tetragonal CaO6SrZr2 in #123 | DFT-r2SCAN | density: 4.788 g/cm³ | mean distance to the nearest neighbour: 2.230 Å | lattice constant a: 4.130 Å | lattice constant c: 8.258 Å | mean distance from the Zr site to its 6 nearest neighbours: 2.065 Å
tetragonal MoO6Re in #129 | vdW-DF-cx | density of states within about 0.4 eV of the Fermi level: 0.174 states/eV per atom
tetragonal lead zirconate titanate 50/50 in #99, (100)-plane biaxial strain: -1% | DFT-PBEsol (remark: without LO-TO splitting) | highest zone-center phonon: 775 cm⁻¹
orthorhombic Ba4O10Ti3 in #64, -1.2% strain applied along the [010] axis | DFT-PBEsol | calculated band gap: 1.82 eV
Pb2ZrSnO6 in Amm2 | MACE-MPA-0 (machine-learned potential) | formation energy: -2.06 eV per atom
ferroelectric lithium metaniobate, +1% strain applied along the [11-20] axis | DFT-PBEsol (remark: doubtful) | electron effective mass: 1.32 electron masses
orthorhombic hafnium titanate in #31, +1.5% strain applied along the [010] axis | CHGNet 0.3.0 (machine-learned potential) | energy relative to the unstrained cell: 0.383 meV/atom | uniaxial stress, positive in tension: 0.471 GPa
orthorhombic Al6Co2CuNiTi2 in #25 | MACE-MPA-0 (machine-learned potential) | bulk modulus: 147 GPa
wurtzite beryllium monoxide | DFT-PBEsol (remark: doubtful: it includes the strain energy of another functional's geometry) | energy relative to the P42/mnm structure: -18.78 meV/atom
rhombohedral CuOSeY in #160 | DFT-PBEsol | density: 5.906 g/cm³ | mean distance to the nearest neighbour: 2.223 Å | lattice constant a: 3.903 Å | lattice constant c: 15.82 Å | mean distance from the Cu site to its 6 nearest neighbours: 2.506 Å
orthorhombic GeHfSi in #22 | PET-OMat-S (machine-learned potential) | lowest optical phonon at the zone centre (negative if imaginary): 103.2 cm⁻¹
tetragonal Cd4O4PY in #123 | DFT-r2SCAN | volume: 16.4 Å³ per atom
In3GaSe4 in Cmmm, -1.5% uniaxial strain along [001] | r2SCAN+rVV10 | density of states within about 0.2 eV of the Fermi level: 0.352 states/eV per atom
W2AgPt in Pmm2, on the lattice of W2CoPt | DFT-r2SCAN | density of states within about 0.2 eV of the Fermi level: 0.419 states/eV per atom | mean Fermi velocity: 4.755 10⁵ m/s
CuBiTeCl2 in Cmcm | MACE-MPA-0+D3(BJ) (machine-learned potential) | formation energy: -0.56 eV per atom
ZrPt2NiGe4 in Pm, -2% uniaxial strain along [010] | DFT-PBEsol | density of states within about 0.2 eV of the Fermi level: 0.501 states/eV per atom | energy relative to the unstrained cell: 1.980 meV/atom | uniaxial stress, positive in tension: -1.968 GPa
GeBi4Te7 in P-3m1, -1.5% uniaxial strain along [1-100] | rVV10 | calculated band gap: 0.41 eV; vs observed: unstrained GeBi4Te7 (layered, alternating Bi2Te3 quintuple and GeBi2Te4 septuple layers, PbBi4Te7 type, P-3m1): band gap 0.17 eV (single crystal, 23 K, ARPES)
BiSbSeTe2, sheet | DFT-PBE (remark: doubtful) | electron affinity: 4.56 eV
InGa2AlO6 in Cm | MACE-MPA-0 (machine-learned potential) | volume: 11.6 Å³ per atom
rhombohedral Pb5S3Te2 in #166, (0001)-plane biaxial strain: -1.6% | DFT-PBEsol | energy relative to the unstrained cell: 3.530 meV/atom | mean in-plane stress, positive in tension: -1.228 GPa
LaScIn6 in P4/mmm, +2.4% biaxial strain in the (001) plane | DFT-PBEsol | volume: 24.8 Å³ per atom
tetragonal Al8Fe4Hf in #139 | DFT-PBE | volume: 14.0 Å³ per atom
monoclinic GeO8Sn3 in #10 | PBE+D3(BJ) | formation energy: -1.53 eV per atom
orthorhombic AgCoCrO4 in #74 | DFT-r2SCAN | magnetic moment: 0.29 μB per atom